Lattice constant a, by material and method

paraguanajuatite (Bi2Se3). Calculations give 4.226 Å with BEEF-vdW, 4.164 Å with r2SCAN meta-GGA, 4.144 Å with PBE+D3(BJ), 4.129 Å with DFT (PBEsol) and 4.103 Å with DFT-LDA. In the lab it is 4.156 Å (powder X-ray diffraction), 4.14 Å (rhombohedral, 300 K, hexagonal setting, powder XRD), 4.129 Å (C33) and 4.136 Å (rhombohedral tetradymite-type, hexagonal setting).

CaTl3 (Pm-3m). Calculations give 4.823 Å with r2SCAN meta-GGA, 4.753 Å with DFT (PBEsol) and 4.896 Å with DFT (PBE). Measurements give 4.794 Å (cubic), 4.796 Å (L1_2) and 4.79 Å (L1_2).

Ta4GaTe4Se4 (F-43m). Calculations give 10.96 Å with r2SCAN meta-GGA. Experiment gives 10.842 Å (295 K, diffraction).

InAsF6 (R-3). Calculations give 7.653 Å with HSE06 hybrid DFT and 7.448 Å with r2SCAN meta-GGA. Measurements give 7.58 Å (powder X-ray diffraction) and 7.503 Å (single crystal, 200 K, single-crystal X-ray diffraction).

Mn3Ge (P63/mmc). Calculations give 5.086 Å with DFT (PBEsol) and 5.163 Å with DFT (PBE). In the lab it is 5.347 Å (D0_19, composition Mn3.4Ge) and 5.36 Å (hexagonal DO19).

Ni2MnIn (Fm-3m). Calculations give 6.061 Å with DFT (PBE), 6.031 Å with r2SCAN meta-GGA, 5.959 Å with DFT (PBEsol), 6.093 Å with r2SCAN0 and 5.878 Å with DFT-LDA. Experiment gives 6.069 Å (L21, 298 K), 6.07 Å (Cu2MnAl type), 6.071 Å (L2_1, X-ray diffraction) and 6.075 Å (diffraction).

CePdCd (P-62m). Calculations give 7.539 Å with DFT (PBEsol). Experiment gives 7.677 Å and 7.681 Å.

spinel FeCo2O4. Calculations give 8.059 Å with DFT (PBEsol) and 8.143 Å with DFT (PBE). Experiment gives 8.25 Å (spinel).

EuTl2 (P63/mmc). Calculations give 5.038 Å with DFT (PBEsol). Experiment gives 5.035 Å (powder, diffraction).

BaTiSi3O9 (P-6c2). Calculations give 6.654 Å with r2SCAN meta-GGA, 6.629 Å with DFT (PBEsol), 6.651 Å with HSE06 hybrid DFT, 6.649 Å with PBE0 and 6.557 Å with DFT-LDA. Measurements give 6.64 Å (benitoite).

ZrGa3 (I4/mmm). Calculations give 3.882 Å with r2SCAN meta-GGA, 3.864 Å with DFT (PBEsol) and 3.917 Å with DFT (PBE). In the lab it is 3.971 Å (diffraction).

Sb2Se2Te (R-3m). Calculations give 4.116 Å with r2SCAN+rVV10, 4.151 Å with rev-vdW-DF2, 4.089 Å with HSE06+D3, 4.109 Å with PBE+D3(BJ) and 4.113 Å with r2SCAN+D3(BJ). Experiment gives 4.12 Å (hexagonal, single crystal, approximate, end of single-phase solid solution range), 4.115 Å (tetradymite type) and 4.105 Å (tetradymite type).